DFT results

At the r2SCAN level, Mg4Sn3GeN8 (space group P1) shows a conduction-band effective mass of 0.20 mₑ.
At the AM05 level, monoclinic AgInSO (space group P2/m) (remark: doubtful: it includes the strain energy of another functional's geometry) shows an E<sub>f</sub> of -0.6 eV/atom.
According to GAM, a (110)-oriented surface of monoclinic ordered Cs<sub>0.2</sub>K<sub>0.8</sub>H (space group C2/m) (11.5 Å film) (remark: doubtful: it includes the strain energy of another functional's geometry) has a surface energy σ of 0.3 J m-2.
According to HSEsol, a (11-20)-oriented surface of trigonal Pd<sub>2</sub>AuCuSn<sub>4</sub> (space group P-3m1) (10.3 Å film) has a vacuum work function of 4.7 eV.
According to HSE06, a Sn substitutional on In (Sn<sub>In</sub>) in trigonal La<sub>3</sub>RhPt<sub>2</sub>In<sub>3</sub> (space group P31m) (1 in 9) has a substitutional energy of -0.4 eV.
According to r2SCAN, tetragonal KInTe<sub>2</sub> (space group I4/mcm) has a mass per unit volume of 4.822 g/cm³, an average nearest-neighbor distance of 3.049 Å, a lattice parameter a of 8.732 Å, a cell parameter along the c axis of 7.391 Å and a mean nearest-neighbour (NN) distance of indium for a coordination number of 4 of 2.834 Å. Measurements on it find a = 8.52, c = 7.39 Å (diffraction).
At the r2SCAN+rVV10 level, a Ga substitutional on Sn (Ga<sub>Sn</sub>) in Cu3Au-type Pt<sub>3</sub>Sn (1 in 8) shows a substitutional energy of -0.3 eV.
According to r2SCAN, the (110) surface of Ta2NbAsP2 (space group Amm2) (9.5 Å film) has an average nearest-neighbor distance of 2.485 Å, a distance between the top and bottom atomic planes of the slab of 9.790 Å and a shortest interatomic distance d<sub>min</sub> of 2.394 Å.
At the PBEsol level, a neutral Ta-on-Ga antisite defect (Ta<sub>Ga</sub>) in trigonal Hf<sub>3</sub>Ta<sub>2</sub>Ga<sub>3</sub> (space group P-31m) (48-atom cell, from the pure elements) shows an E<sub>f</sub> of 2.0 eV.
At the HSEsol level, monoclinic Tl<sub>2</sub>HSBr (space group P2<sub>1</sub>/m) shows a computed direct band gap of 2.406 eV.
At the PBEsol level, a (11-20)-oriented surface of trigonal ordered Ga<sub>0.25</sub>Al<sub>0.75</sub>P<sub>0.75</sub>As<sub>0.25</sub> (space group P3m1) (3.9 Å film) shows a surface energy σ of 0.7 J m-2.
According to HSE06, neutral O in an interstitial position (O<sub>i</sub>) in tetragonal CaRhNiSi<sub>2</sub> (space group I-4m2) (25-atom cell) has a DOS near E<sub>F</sub> (about ±0.4 eV) of 0.374 states/eV per atom.
At the PBEsol level, the neutral Si vacancy (V<sub>Si</sub>) (site 2 of 3) in tetragonal Ba<sub>2</sub>Au<sub>2</sub>Al<sub>6</sub>Si<sub>3</sub> (space group I4mm) (26-atom cell) shows a DOS near E<sub>F</sub> (about ±0.4 eV) of 0.283 states/eV per atom.
At the HISS level, the (100) surface of BaCu2Sb2 (space group P4/nmm) (6.9 Å film) shows a DOS near E<sub>F</sub> (about ±0.2 eV) of 0.358 states/eV per atom.
According to r2SCAN, monoclinic SnGe<sub>2</sub>Te<sub>3</sub> (space group P2<sub>1</sub>/m) (remark: doubtful: the gap is so narrow that the bands may be crossed or inverted) has a computed band gap E<sub>g</sub> of 0.1 eV.
According to LDA, the (100) surface of MoCr3Rh4 (space group I4/mmm) (3.7 Å film) (remark: not the ground state; doubtful: it includes the strain energy of another functional's geometry) has a surface energy σ of 3.4 J m-2.